When Ga4Al2PSb2As3 [P1, no. 1] is calculated with DFT-HSE06, the enthalpy of formation is -0.40 eV atom⁻¹. We ran r²SCAN+D3(BJ) on PbZnTe2 [R3m, no. 160] and found that its enthalpy of formation is -0.31 eV atom⁻¹. When CrB-type NdPt is calculated with DFT-PBEsol, the enthalpy of formation is -1.04 eV atom⁻¹. Measurements on NdPt (Pnma) find a formation enthalpy of -208.8 kJ/mol (direct synthesis calorimetry at 1477 K). We ran DFT-PBEsol on Sn5SiGe8 [Cm] and found that its enthalpy of formation is 0.04 eV atom⁻¹. When Cu2CdSiTe4 [Aem2, no. 39] is calculated with DFT-PBEsol, the enthalpy of formation is -0.06 eV atom⁻¹. When Zn4SeTe3 [Cm, no. 8] is calculated with DFT-PBEsol, the enthalpy of formation is -0.44 eV atom⁻¹. We ran BLYP on LuNiAl2 [Cmcm, no. 63] (remark: doubtful: it includes the strain energy of another functional's geometry) and found that its enthalpy of formation is -0.66 eV atom⁻¹. We ran DFT (LDA) on Hf4ZrTiN4O6 [Cm, no. 8] (remark: doubtful: it includes the strain energy of another functional's geometry) and found that its enthalpy of formation is -3.14 eV atom⁻¹. We ran TM on Pt4Ag [C2/m] (remark: doubtful: it includes the strain energy of another functional's geometry) and found that its enthalpy of formation is 0.03 eV atom⁻¹. We ran r²SCAN+rVV10 on hexagonal perovskite Ba5Ta4O15 (remark: doubtful: it includes the strain energy of another functional's geometry) and found that its enthalpy of formation is -3.42 eV atom⁻¹. We ran r²SCAN+D3(BJ) on HfP2O6Cl2 [P-3m1] and found that its enthalpy of formation is -2.60 eV atom⁻¹. We ran DFT-HSE06 on Ta3NbV6Si6 [Amm2, no. 38] and found that its enthalpy of formation is -0.71 eV atom⁻¹. When AgAl2Cu2 [P4/m, no. 83] is calculated with PET-MAD-S 1.6 (machine-learned potential), the enthalpy of formation is -0.12 eV atom⁻¹. When Y2Rh2Au [P4/mbm] is calculated with DFT-HSE06 (remark: doubtful: it includes the strain energy of another functional's geometry), the enthalpy of formation is -0.94 eV atom⁻¹. We ran r²SCAN+SOC on BaCa [P4/nmm, no. 129] (remark: doubtful: it includes the strain energy of another functional's geometry) and found that its enthalpy of formation is 0.03 eV atom⁻¹. When GaAl3BAs5 [R3m, no. 160] is calculated with DFT-PBEsol, the enthalpy of formation is -0.20 eV atom⁻¹. We ran DFT-HSE06 on In3Ga2P4Sb [Cm] and found that its enthalpy of formation is -0.34 eV atom⁻¹. When YTiCu6 [Pmm2, no. 25] is calculated with SevenNet-l3i5 (machine-learned potential), the enthalpy of formation is -0.14 eV atom⁻¹. When Hf4SbAs [Cmcm, no. 63] is calculated with SG4 (remark: doubtful: it includes the strain energy of another functional's geometry), the enthalpy of formation is -0.62 eV atom⁻¹. We ran DFT-HSE06 on V6BC3 [C2/m, no. 12] (remark: doubtful: it includes the strain energy of another functional's geometry) and found that its enthalpy of formation is -0.58 eV atom⁻¹. When Lu6IrTe2 [P-62m] is calculated with MACE-MPA-0 (machine-learned potential), the enthalpy of formation is -0.87 eV atom⁻¹. When CdSnAsSb [R3m, no. 160] is calculated with PET-OMat-S (machine-learned potential), the enthalpy of formation is -0.06 eV atom⁻¹. When ZrTi3N2 [Amm2, no. 38] is calculated with DFT-PBEsol, the enthalpy of formation is -1.41 eV atom⁻¹. When YNiCu [Pmma] is calculated with DFT-PBEsol, the enthalpy of formation is -0.30 eV atom⁻¹.